According to PBE0, Mg6SeTe5 (R3) (+3% biaxial strain in the (10-10) plane) (remark: without LO-TO splitting) has a top zone-centre optical mode of 267 cm-1.
According to r2SCAN, cubic Be3ZnSe4 (P-43m, cubic) (2.5 GPa) (remark: without LO-TO splitting) has a top zone-centre optical mode of 571 cm-1.
At the r2SCAN level, cubic Co8N (Fm-3m, cubic) (shear strain of +3% between the [001] and [110] directions) (remark: without LO-TO splitting) shows a top zone-centre optical mode of 518 cm-1.
At the rev-vdW-DF2 level, tetragonal Ca2AgIn (P4/mmm, tetragonal) (remark: without LO-TO splitting) shows a top zone-centre optical mode of 171 cm-1.
At the SG4 level, tetragonal Ag2HgGeTe4 (I-4, tetragonal) (+1.5% equibiaxial strain in (001), other strain components zero) (remark: without LO-TO splitting) shows a top zone-centre optical mode of 201 cm-1.
At the HISS level, orthorhombic V2Ni (Fmmm, orthorhombic) (remark: without LO-TO splitting) shows a top zone-centre optical mode of 325 cm-1.
According to r2SCAN, NaLi2BiBr6 (R-3) (+2.25% biaxial strain in the (0001) plane) (remark: without LO-TO splitting) has a top zone-centre optical mode of 236 cm-1.
According to PBEsol, tetragonal Fe5Ni (P4/mmm, tetragonal) ([001] axis strained uniaxially by -3%) (remark: not the ground state; without LO-TO splitting) has a top zone-centre optical mode of 355 cm-1.
At the r2SCAN level, In2BNP2 (Cm) (-2.25% uniaxial strain along [001]) (remark: without LO-TO splitting) shows a top zone-centre optical mode of 933 cm-1.
According to r2SCAN, monoclinic BaCaAg2AsP (C2/m, monoclinic) (remark: without LO-TO splitting) has a top zone-centre optical mode of 266 cm-1.
At the PBEsol level, rhombohedral NiRhAl2 (R3m, rhombohedral) (at the lattice parameters of NiAgAl2) (remark: without LO-TO splitting) shows a top zone-centre optical mode of 326 cm-1.
At the optB88-vdW level, cubic ZnCd2 (Fm-3m, cubic) (remark: without LO-TO splitting) shows a top zone-centre optical mode of 137 cm-1.
According to r2SCAN, orthorhombic CaLaPdCu (Amm2, orthorhombic) (remark: without LO-TO splitting) has a top zone-centre optical mode of 179 cm-1.
At the PBEsol level, hexagonal YRuSi (P-6m2, hexagonal) (remark: without LO-TO splitting) shows a top zone-centre optical mode of 378 cm-1.
At the HSE06 level, tetragonal CdNbPt2 (P4/mmm, tetragonal) (remark: without LO-TO splitting) shows a top zone-centre optical mode of 232 cm-1.
Experimentally, GaAs (F-43m) has a highest zone-centre phonon of 269.1 cm⁻¹ (polycrystal, 295 K, micro-Raman). At the r2SCAN level, rock-salt GaAs (Fm-3m, cubic) (remark: without LO-TO splitting) shows a top zone-centre optical mode of 109 cm-1.
According to PBEsol, tetragonal SrCu3Ga (I4mm, tetragonal) (remark: without LO-TO splitting) has a top zone-centre optical mode of 212 cm-1.
At the HISS level, tetragonal Ti4RuPd (P4/mmm, tetragonal) (biaxially strained by -2% in the (001) plane) (remark: without LO-TO splitting) shows a top zone-centre optical mode of 360 cm-1.
At the PET-OMat-S (machine-learned potential) level, anti-CdI2-type Ti2O (P-3m1, trigonal) (shear strain of +1.5% between the [11-20] and [1-100] directions) (remark: without LO-TO splitting) shows a top zone-centre optical mode of 499 cm-1.
According to CHGNet 0.3.0+D3(BJ) (machine-learned potential), tetragonal NaIn3P2Te2 (P-4m2, tetragonal) (-3% equibiaxial strain in (001), other strain components zero) (remark: without LO-TO splitting) has a top zone-centre optical mode of 253 cm-1.
According to MACE-MPA-0 (machine-learned potential), cubic SnNiSb (F-43m, cubic) (remark: without LO-TO splitting) has a top zone-centre optical mode of 133 cm-1.
According to PET-MAD-S 1.6 (machine-learned potential), orthorhombic Ba2Cd2Au4LiZn (C222, orthorhombic) (remark: without LO-TO splitting) has a top zone-centre optical mode of 256 cm-1.
According to HSE06, orthorhombic TaB (Cmcm, orthorhombic) ([001] axis strained uniaxially by +0.75%) (remark: without LO-TO splitting) has a top zone-centre optical mode of 595 cm-1.
At the PBEsol level, CaO2 (Cmcm) (remark: without LO-TO splitting) shows a top zone-centre optical mode of 899 cm-1.
According to PBEsol, AgCuGa2O4 (P-6m2) (remark: without LO-TO splitting) has a top zone-centre optical mode of 725 cm-1.
At the PBEsol level, tetragonal Ag2InAlTe4 (I-4, tetragonal) (remark: without LO-TO splitting) shows a top zone-centre optical mode of 296 cm-1.
According to HSE06, hexagonal LaZnGa (P63/mmc, hexagonal) (remark: without LO-TO splitting) has a top zone-centre optical mode of 193 cm-1.
According to rVV10, trigonal Re2SSeTe2 (P3m1, trigonal) (remark: without LO-TO splitting) has a top zone-centre optical mode of 340 cm-1.
According to vdW-DF3-opt1, ZrTe2 (R-3m) (remark: without LO-TO splitting) has a top zone-centre optical mode of 210 cm-1.
According to MACE-MPA-0 (machine-learned potential), Cr3Si-type Ta3Pt (remark: without LO-TO splitting) has a top zone-centre optical mode of 146 cm-1.
According to PET-MAD-S 1.6+D3(BJ) (machine-learned potential), triclinic PN2Br5 (P1, triclinic) (remark: without LO-TO splitting) has a top zone-centre optical mode of 2427 cm-1.
According to PBEsol, trigonal Hg3SSeTe (P3m1, trigonal) (remark: without LO-TO splitting) has a top zone-centre optical mode of 244 cm-1.